DFT results

| compound | space group | system | expt. | functional | result |
|---|---|---|---|---|---|
| Ca2GaSe4 | P21/c | - | - | HSE | calculated smallest direct gap 2.151 eV |
| InAlCl6 | C2 | +0.5% uniaxial strain along [100] | - | DFT-LDA | calculated smallest direct gap 3.691 eV |
| orthorhombic barium indium oxide | - | uniaxial [010] strain of -2% | Ba2In2O5 (Ima2): optical gap = 2.94 eV (at an unstated temperature, by diffuse reflectance spectroscopy, on a polycrystal) | GGA-PBEsol | calculated smallest direct gap 0.936 eV |
| BaBiCuS3 | Cmcm | on the lattice of BaYCuS3 | - | HSE | calculated smallest direct gap 2.578 eV |
| Cs3Rb3Bi2 | P3m1 | (0001) plane strained biaxially by -0.8% | - | HSE | calculated smallest direct gap 0.477 eV; energy relative to the unstrained cell 0.037 meV/atom; mean in-plane stress, positive in tension -0.186 GPa |
| Sr3Mg2Ag2As4 | P-3m1 | - | - | HSE | calculated smallest direct gap 0.788 eV; hole mass (harmonic mean over directions) 0.129 m_e |
| Lu2CN2O2 | P-3m1 | - | - | SCAN0 | calculated smallest direct gap 6.019 eV |
| BaPbSn2O6 | Amm2 | (001) plane strained biaxially by +1% | - | GGA-PBEsol | calculated smallest direct gap 1.616 eV |
| α-stannous sulfide | - | - | smallest direct gap = 1.28 eV (orthorhombic puckered-layer (Pmcn), 300 K, polarized reflection/transmission) | LC-ωPBE | calculated smallest direct gap 5.926 eV |
| In2ZrBr6 | P-31m | at 3 GPa | - | HSE | calculated smallest direct gap 1.583 eV |
| Na2GaH5 | P4/mmm | - | - | HSE | calculated smallest direct gap 1.691 eV; hole mass (harmonic mean over directions) 0.731 m_e |
| GaAl5P5As | P3m1 | -1.2% biaxial strain in the (0001) plane | - | MS2 | calculated smallest direct gap 2.507 eV |